First-principles data

formula, space group, method, V/N [A^3/atom], measured
ZrAg4, "I4/m, #87", MACE-MPA-0 (machine-learned potential), 18.5, -
Mg2NF, "Fd-3m, #227", SCAN+rVV10, 10.8, Mg2NF (I41/amd): volume 11.00 Å³/atom (diffraction)
RhAsS, P213, LDA, 15.7, -
Ta2NbMo13, "P4/mmm, #123", GGA-PBEsol, 15.7, -
ordered Zr2Co2Al0.5Ga0.5, "C2/m, #12", PET-OMat-S (machine-learned potential), 16.0, -
Ag3Sb, "Pmmn, #59", GGA-PBEsol, 18.6, volume 19.03 Å³/atom (diffraction)
HfTe5, Cm, HSE06+D3, 32.5, HfTe5 (Cmcm): volume 32.95 Å³/atom (diffraction)
YFeRuAsP, C2, HSE, 15.4, -
ZrTaSe2Te2, "C2/m, #12", rVV10, 26.9, -
YScTe4, "C2/c, #15", r²SCAN, 29.7, -
WMn2Al, "Fm-3m, #225", GGA-PBEsol, 12.5, -
ZrPtNi2Pd2, Imm2, HSE, 14.4, -
ordered Ga2Si0.5Ge0.5O, "C2, #5", GGA-PBEsol, 16.7, -
CaMg2CdTeSe3, "Immm, #71", rMS-RPBEl, 25.0, -
Pb4SnSSe4, I4/m, HSE, 28.4, -
Fe4RuCo4Ni, "Pm, #6", GGA-PBEsol, 11.2, -